We ran SevenNet-0 (machine-learned potential) on Mn4NbTi (space group P-3m1) and found that its formation energy is -0.3 eV/atom.

In experiments on Pd (Fm-3m), the bulk modulus is 187 GPa (fcc). We ran r2SCAN meta-GGA on Pd (space group Fm-3m) and found that its bulk modulus is 187 GPa.

When GaMnPd2 (space group Fm-3m) is calculated with r2SCAN meta-GGA, the volume is 15 Å³/atom.

When Ag3Mn3Te8V (space group R-3m) is calculated with PET-OMat-S (machine-learned potential), the volume is 26 Å³/atom.

We ran r2SCAN meta-GGA on Y3Au2Cu3 (space group P-62m) and found that its density is 8.632 g/cm³, its mean distance to the nearest neighbour is 2.772 Å, its lattice constant a is 6.868 Å, its lattice constant c is 4.008 Å and its mean distance from the Cu site to its 12 nearest neighbours is 3.132 Å.

When N5SnY4 (space group I4/m) is calculated with PET-MAD-S 1.6 (machine-learned potential), the elastic constant C44 is 107.1 GPa, the Poisson's ratio (Hill average) is 0.197, the longitudinal speed of sound in a polycrystal is 6.786 km/s, the transverse speed of sound in a polycrystal is 4.171 km/s and the elastic Debye temperature is 561.2 K.

We ran rMS-RPBEl on HfVS2Se2 (space group P-3m1) and found that its computed band gap is 0.0 eV.

We ran RPA@r2SCAN on NiSi2ZnZr (space group I-4m2) and found that its formation energy is -0.5 eV/atom.

We ran DFT (PBEsol) on TaV2 (space group Fd-3m) (on the lattice of TaMo2) and found that its density of states within about 0.2 eV of the Fermi level is 1.920 states/eV per atom.

We ran PBEsol+U on Co2ErZr (space group Fm-3m) (remark: doubtful: it includes the strain energy of another functional's geometry) and found that its energy relative to the P4/mmm structure is 695.4 meV/atom.

We ran DFT-LDA on CoGe2Zr (space group P4/nmm) and found that its density of states within about 0.2 eV of the Fermi level is 0.547 states/eV per atom.

Experiment gives SbTeU (P4/nmm) a saturation moment per atom of 0.6433 μB (2 K, vibrating-sample magnetometry). When SbTeU (space group I4/mmm) is calculated with HSE06 hybrid DFT, the net magnetic moment is 0.9 μB/atom.

When Ca6Al2O (space group Fm-3m) is calculated with DFT (PBEsol), the density of states within about 0.2 eV of the Fermi level is 1.084 states/eV per atom, the elastic constant C11 is 34.21 GPa, the elastic constant C12 is 40.47 GPa and the elastic constant C44 is 34.56 GPa.

When OTi6 (space group P-31m) is calculated with HSE06 hybrid DFT, the formation energy is -0.9 eV/atom.

We ran DFT (PBEsol) on InS2Sb (space group P2/m) and found that its mean distance from the Sb site to its 2 nearest neighbours is 2.727 Å.

When HfTiGe2O8 (space group Imm2) (-0.75% biaxial strain in the (001) plane) is calculated with PET-OMat-S (machine-learned potential), the volume is 11 Å³/atom.

We ran DFT (PBEsol) on Ga2GeS5 (space group Cmcm) and found that its formation energy is -0.3 eV/atom.

When ordered K0.5Na0.5SrCl3 (space group R3) (+2.25% uniaxial strain along [11-20]) is calculated with HSE06 hybrid DFT, the volume is 32 Å³/atom.

We ran DFT (PBEsol) on Hf2Ni3V (space group R-3m) and found that its density of states within about 0.2 eV of the Fermi level is 1.162 states/eV per atom.

When Co3FeSc2 (space group P6_3/mmc) is calculated with HSE06 hybrid DFT (remark: doubtful), the formation energy is -0.3 eV/atom.

When In5Ga2As2Sb5 (space group R3m) (at 2 GPa) is calculated with r2SCAN meta-GGA, the lattice constant a is 4.406 Å, the lattice constant c is 75.78 Å, the density is 5.757 g/cm³, the mean distance to the nearest neighbour is 2.652 Å, the shortest distance from In to its first shell of neighbours is 2.613 Å and the longest distance from In to its first shell of neighbours is 2.812 Å.

When Ba4O9Ta2 (space group P6_3/m) (at 4 GPa) is calculated with DFT-LDA (remark: doubtful), the hole mass (harmonic mean over directions) is 2.540 m_e.

When Cl6CsIrMg (space group P312) is calculated with DFT (PBEsol), the formation energy is -1.4 eV/atom.

When In7P6Sb (space group Cm) is calculated with HSE06 hybrid DFT, the computed smallest direct gap is 0.815 eV.